Simulation summary

According to r²SCAN, the (100) surface of TaNb3S8 (Cmmm) (4.2 Å film) (remark: doubtful) has a mean density of states in a window of roughly ±0.2 eV centred on E_F of 0.757 states/eV per atom.

According to PBE, the (100) face of GaAl2NP2 (I-4m2) (slab thickness = 7.3 Å) has an ionisation energy of 4.98 eV.

At the PBEsol level, C incorporated on the N sublattice (site 1 of 3) in Ga5AlN6 (P31m) (with 5.56% carbon) shows a unit cell dimension a of 5.490 Å, a unit-cell edge length c of 5.185 Å, a mean dopant–neighbour distance over the 4 closest atoms of 1.956 Å and an atomic volume change ΔΩ/Ω_0 of 0.639 %.

According to SCAN, a two-dimensional (2D) nanosheet of SnGeCr2Te6 (remark: doubtful) has an ionisation energy of 4.66 eV.

At the PBE level, Al substituting for Fe in LaFe4P12 (Im-3) (12.5% Al) shows a unit cell dimension a of 7.885 Å, a mean dopant–neighbour distance over the 6 closest atoms of 2.457 Å and an atomic volume change ΔΩ/Ω_0 of 2.406 %.

At the r²SCAN level, a neutral As-on-Mg antisite in MgZn2As2P4 (P-42m) (36-atom cell, from the pure elements) shows a defect formation enthalpy ΔH_f of 1.84 eV.

According to GFN1-xTB (tight binding), Ge3C2 (Cm) has a volume per atom of 14.8 A^3/atom.

According to PBEsol, ScAl2InO6 (R3) has a calculated width of the largest electronic gap close to E_F of 3.494 eV and a calculated HOMO-LUMO energy gap ΔE_HL of 3.494 eV.

According to PBEsol, the (11-20) surface of Ga4PAs3 (R3m) (4.0 Å film) has a calculated minimum direct band gap of 1.913 eV. Experiment gives Ga4PAs3 (alloy, F-43m) a band gap of 1.72 eV (film, photoluminescence).

According to MACE-MPA-0 (machine-learned potential), MgZnGe2O6 (R3) has a volume per atom of 10.2 A^3/atom.

According to PBEsol, the (101) face of AgO (P42/mmc) (slab thickness = 5.6 Å) has a mean density of states in a window of roughly ±0.2 eV centred on E_F of 0.440 states/eV per atom.

At the HSE06 level, the (11-20) face of MgPbSSe (R3m) (slab thickness = 4.0 Å) shows a calculated minimum direct band gap of 3.474 eV.

At the LDA level, a two-dimensional (2D) nanosheet of MoSSe (Cm) (2-layer stack) shows an electron affinity χ of 4.24 eV.

According to PBEsol, Bi substituting for Ge (next to 1 Ge and 3 Si) in SiGe (Cm) (under -1% of biaxial strain in the (10-10) plane ({211} on the underlying cubic axes), 1 in 27) has a substitution energy E_sub of 1.52 eV.

According to PBE, Al incorporated on the Sn sublattice (site 3 of 3) in HfSn3S7Se (Pm) (1 of 6 replaced) has a calculated HOMO-LUMO energy gap ΔE_HL of 0.000 eV.

According to HSE06@PBE, a sheet of 3R-MoSe2 (R3m) (4 layers) (remark: doubtful) has an ionisation energy of 5.02 eV.

At the PET-MAD-S 1.6 (machine-learned potential) level, Ba2SiGe3 (Imm2) shows a formation energy of -0.54 eV atom⁻¹.

According to PBEsol, the (110) face of V2N (I41/amd) (slab thickness = 4.2 Å) has a mean nearest-neighbour (NN) spacing of 1.883 Å, a slab thickness d between the centres of the outermost atoms of 2.860 Å and a shortest nearest-neighbor distance of 1.838 Å.

According to PBE, Mo2WAl (Imm2) has a volume per atom of 15.6 A^3/atom.

According to MS2, the (100) face of CaNiGeH (P4/nmm) (slab thickness = 3.9 Å) has an E_vac − E_F of 3.89 eV.

According to PBE, a neutral Nb vacancy (site 1 of 2) in K3TaNb2O9 (P4mm) (30-atom cell) (remark: doubtful) has a net magnetic moment of the simulation cell (spin only) of 2.941 Bohr magnetons.

According to r²SCAN, the (111) face of fluorite-type CoSi2 (Fm-3m) (slab thickness = 18.6 Å) has an E_vac − E_F of 5.25 eV. Measurements on CoSi2 (Fm-3m) find a work function of 4.55 eV (polycrystal).

According to LDA, the (10-10) face of wurtzite ZnS (slab thickness = 10.0 Å) has an electron affinity χ of 4.22 eV. Experimentally, ZnS (phase not stated) has an electron affinity of 3.9 eV (300 K).

At the PBE level, the (11-20) surface of InTiAs2 (P3m1) (8.4 Å film) shows an E_vac − E_F of 4.69 eV.